First-principles data

Task: estimate the DFT-PBEsol result for CoF2 in P42/mnm, tetragonal.
Answer: unit-cell parameter a 4.622 Å, c-axis length 3.195 Å, density ρ 4.717 g/cm^3 and average nearest-neighbour interatomic distance 1.984 Å
Experiment gives CoF2 (P42/mnm) a = 4.69, c = 3.19 Å (rutile, 300 K, quoted from earlier structural studies) and a density of 4.46 g/cm³ (tetragonal).

Task: estimate the PBE0@PBE result for a sheet of SnGeS2 (in the unit cell of SnGeSe2).
Answer: CBM depth below vacuum 3.23 eV

Q: What does MACE-MPA-0 (machine-learned potential) give for SrTi2ZrO6 in P4/mmm?
A: The volume per atom is 11.8 A^3/atom.

Q: What does DFT-r2SCAN give for a sheet of HfMoS4 (remark: doubtful: it includes the strain energy of another functional's geometry)?
A: The ΔHf is -1.15 eV atom⁻¹.

Task: estimate the SevenNet-l3i5 (machine-learned potential) result for SnPbSc2O6 in R-3, rhombohedral.
Answer: volume per atom 14.6 A^3/atom

Task: estimate the DFT-PBE result for Pt2Ni2GeSi3 in Pm, monoclinic (remark: doubtful: the k-mesh, or the interpolation on it, may be too coarse).
Answer: N(E) within ~0.2 eV of EF 0.297 states/eV per atom

Q: What does PET-MAD-S 1.6 (machine-learned potential) give for Cu2Ni in I4/mmm, tetragonal ((001)-plane biaxial strain: +0.8%)?
A: The strain energy Es is 0.657 meV atom⁻¹ and the avg. in-plane stress (+ = tension) is 1.133 GPa.

Q: What does SCAN give for GeSiO4 in P321, trigonal (P = 6 GPa)?
A: The calculated lowest direct bandgap is 4.860 eV.

Q: What does DFT-HSE06 give for rock-salt CsCl in Fm-3m, cubic (+1% [110] uniaxial strain)?
A: The calculated lowest direct bandgap is 6.315 eV.
In experiments on unstrained CsCl (Pm-3m), the band gap is 8.1 eV.

Q: What does DFT-PBE give for Mg3O2Se in P-3m1, trigonal (in the unit cell of Mg3O2S)?
A: The calculated band-gap energy is 0.00 eV.

Task: estimate the DFT-PBEsol result for Al5Ga3N8 in Cm, monoclinic.
Answer: unit-cell parameter a 20.99 Å, b 3.139 Å, c-axis length 5.431 Å, density ρ 4.383 g/cm^3, average nearest-neighbour interatomic distance 1.900 Å and conventional unit-cell parameter β 105.0 deg

Q: What does MS2 give for ZnCd3Se4 in P3m1, trigonal?
A: The calculated lowest direct bandgap is 0.905 eV.

Q: What does DFT-r2SCAN give for ZrTiCo2Bi2 in P-4m2 (remark: doubtful)?
A: The ⟨ε∞⟩ is 19.73 and the directionally averaged long-wavelength refractive index is 4.441.

Q: What does SevenNet-l3i5 (machine-learned potential) give for PtNi in Pm-3m, cubic?
A: The ΔHf is -0.03 eV atom⁻¹.
In experiments on PtNi (P4/mmm), the formation enthalpy is -19 kJ/mol, or -0.096 eV/atom (298 K, calorimetry).

Q: What does DFT-PBE give for simple cubic Ge in Pm-3m?
A: The volume per atom is 19.9 A^3/atom.
Measurements on Ge (Fd-3m) find a volume of 22.64 Å³/atom (298 K, diffraction).

Task: estimate the r2SCAN+rVV10 result for Mo4SSeTe6 in Pm, monoclinic.
Answer: calculated band-gap energy 0.72 eV

Task: estimate the DFT-PBEsol result for Al4Ni3Pt in P4/mmm, tetragonal ((001)-plane biaxial strain: +1.6%).
Answer: density of states at the Fermi energy 0.411 states/eV per atom

Task: estimate the DFT (LDA) result for TiBaO2S in Pm, monoclinic (-2.4% [010] uniaxial strain).
Answer: calculated band-gap energy 1.48 eV

Task: estimate the PET-MAD-S 1.6 (machine-learned potential) result for α-PbO2-type SnO2 (+2% equibiaxial strain in (010), other strain components zero).
Answer: strain energy Es 12.78 meV atom⁻¹ and avg. in-plane stress (+ = tension) 8.314 GPa

Task: estimate the DFT-HSE06 result for AlInScN3 in P3m1, trigonal.
Answer: calculated band-gap energy 2.94 eV

Q: What does MACE-MPA-0 (machine-learned potential) give for SiGe in P-6m2, hexagonal?
A: The G_VRH is 47.86 GPa, the aggregate Young's modulus Y (VRH) is 119.5 GPa, the C11 is 146.7 GPa, the C12 is 52.77 GPa, the C13 is 34.75 GPa and the C33 is 173.4 GPa.

Q: What does DFT-PBEsol give for Ta2ScLuO8 in P2, monoclinic (-2.25% equibiaxial strain in (001), other strain components zero)?
A: The average nearest-neighbour interatomic distance is 1.944 Å, the shortest center-to-vertex distance in the Sc coordination polyhedron is 2.065 Å and the longest Sc bond length in the first coordination shell is 2.141 Å.

Task: estimate the SevenNet-0 (machine-learned potential) result for KTiSn2O6 in Amm2.
Answer: ΔHf -1.91 eV atom⁻¹

Q: What does Stillinger-Weber (force field) give for Cd5Hg2SeTe6 in Imm2 (+2% biaxial strain in the (001) plane)?
A: The strain energy Es is 4.865 meV atom⁻¹ and the avg. in-plane stress (+ = tension) is 1.168 GPa.